DFT results

* Zr2Ni4AlSi3 [P-4m2]: r2SCAN volume 13.8 Å³ per atom
* Ag3Sc3ZrSe8 [R-3m]: r2SCAN volume 23.3 Å³ per atom
* orthorhombic Pd<sub>3</sub>Ba<sub>2</sub>As<sub>5</sub> [Ibam]: r2SCAN volume 21.7 Å³ per atom
* monoclinic ScY<sub>2</sub> [Cm]: r2SCAN volume 30.8 Å³ per atom
* monoclinic Ca<sub>5</sub>SrBa [C2/c]: r2SCAN volume 48.8 Å³ per atom
* rhombohedral TmTlS<sub>2</sub> [R-3m]: r²SCAN+rVV10 volume 24.9 Å³ per atom
* TiNbCo2 [P4/mmm]: r2SCAN volume 14.0 Å³ per atom
* hexagonal GaIrBa [P6<sub>3</sub>/mmc]: r2SCAN volume 25.9 Å³ per atom
* rhombohedral Pt<sub>6</sub>Ba<sub>2</sub>SiAs [R-3m]: r2SCAN volume 21.3 Å³ per atom
* monoclinic C<sub>12</sub>H<sub>8</sub>CuN<sub>8</sub>NiO<sub>4</sub> [C2/c]: r²SCAN+rVV10 volume 12.3 Å³ per atom
* monoclinic ZrPu<sub>2</sub>PaN<sub>4</sub> [P2/m]: r2SCAN volume 14.4 Å³ per atom
* monoclinic HfGaRbSe<sub>3</sub> [P2<sub>1</sub>/m]: r²SCAN+rVV10 volume 27.9 Å³ per atom
* trigonal V<sub>8</sub>ZrHf<sub>3</sub> [P3m1]: r2SCAN volume 16.7 Å³ per atom
* orthorhombic CoY<sub>2</sub>Ge<sub>6</sub> [Amm2]: r2SCAN volume 19.1 Å³ per atom
* rhombohedral AcKTe<sub>2</sub> [R-3m]: r²SCAN+rVV10 volume 40.7 Å³ per atom
* monoclinic WRb<sub>2</sub>Cl<sub>4</sub>F<sub>2</sub> [C2/m]: r²SCAN+U+rVV10 volume 23.8 Å³ per atom
* SrGa2Br8 [C2/m]: r²SCAN+rVV10 volume 33.7 Å³ per atom
* monoclinic Mn<sub>3</sub>O<sub>5</sub>B [P2/m]: r²SCAN+U volume 10.3 Å³ per atom; vs measured: Mn3O5B (Pbam): volume = 9.74 Å³/atom (diffraction)
* triclinic PdPbLi<sub>2</sub>Cl<sub>8</sub> [P-1]: r²SCAN+rVV10 volume 23.3 Å³ per atom
* orthorhombic AlIr<sub>4</sub>Sc<sub>3</sub> [Pmmm]: r2SCAN volume 15.8 Å³ per atom
* TlCrF3 [P4/mbm]: r²SCAN+U volume 15.4 Å³ per atom
* orthorhombic AlHf<sub>2</sub>Ge<sub>3</sub> [Amm2]: r2SCAN volume 17.6 Å³ per atom
* monoclinic SrN<sub>2</sub>H<sub>4</sub> [P2<sub>1</sub>/c]: r2SCAN volume 11.6 Å³ per atom; vs measured: SrN2H4 (I41/amd): volume = 11.58 Å³/atom (diffraction)
* rhombohedral Mo<sub>2</sub>VTiO<sub>6</sub> [R3]: r²SCAN+U volume 11.3 Å³ per atom